First-principles data

Compound	Space group	lab value	Theory	Shear modulus [GPa]	Young's modulus [GPa]
SrPd2P2 (strontium palladium phosphide)	No. 139	-	r²SCAN+rVV10	56	146
Ba2MgAsP	No. 36	-	DFT-r2SCAN	23	57
HfTiN2	P4/mmm	-	DFT-r2SCAN	182	451
FeGa4	Im-3m	-	DFT-r2SCAN	55	138
LaSi (lanthanum silicide)	No. 63	-	DFT-r2SCAN	45	110
B2 HfCo	-	-	DFT-r2SCAN	85	216
Tm2NbCo2 intermetallic	No. 71	-	DFT-r2SCAN	39	104
Th2Tl intermetallic	No. 140	-	DFT-r2SCAN	28	74
Mg2Ge2AsP3	No. 5	-	DFT-r2SCAN	34	87
LaMg6Ge2 (lanthanum magnesium germanide)	No. 123	-	DFT-r2SCAN	36	88
Y3ZrN4	Cmmm	-	DFT-r2SCAN	144	345
alpha-Ga4GeO8	C2/m	-	DFT-r2SCAN	82	214
ScTi2N2 (scandium titanium nitride)	No. 71	-	DFT-r2SCAN	133	321
Cu3ScO6 (copper scandium oxide)	No. 12	-	DFT-r2SCAN	48	123
Cd2AsBr	I-42d	-	r²SCAN+rVV10	8	23
Fe3Pd4 intermetallic	No. 139	-	DFT-r2SCAN	68	181
Co3Si (cobalt silicide)	No. 225	-	DFT-r2SCAN	102	266
D88 Ti5Si3	-	shear modulus 96 GPa (single crystal, Hill average of elastic constants measured by resonance), Young's modulus 268 GPa (nanoindentation)	DFT-r2SCAN	103	250
Ca3LaAu2 intermetallic	No. 26	-	DFT-r2SCAN	13	34
LaGaBi2 intermetallic	No. 191	-	r²SCAN+rVV10	34	86
CuNbTe2 (copper niobium telluride)	No. 11	-	DFT-r2SCAN	40	101
Ba2GeTe2Se2	No. 11	-	r²SCAN+rVV10	15	38
SiB3	No. 74	-	DFT-r2SCAN	139	325
Y4Rh9Si5	R-3m	-	DFT-r2SCAN	87	223
K5Na3Ta3Nb5O24	No. 1	-	DFT-r2SCAN	48	130
rock-salt CaO	No. 225	shear modulus 81.2 GPa (cubic), Young's modulus 200 GPa (ceramic)	r²SCAN+rVV10	84	205
YRh2Si2 (yttrium rhodium silicide)	No. 139	-	DFT-r2SCAN	96	242
InZr3N2	P63/mmc	-	DFT-r2SCAN	103	257
Y4Ti3SnO14 (yttrium titanium tin oxide)	No. 166	-	DFT-r2SCAN	108	274
Hf5Ga2C3 (hafnium gallium carbide)	No. 166	-	DFT-r2SCAN	122	292
ordered GaSb0.5As0.5	No. 122	-	r²SCAN+rVV10	41	101
Sc4AlN3 (scandium aluminum nitride)	No. 194	-	DFT-r2SCAN	111	267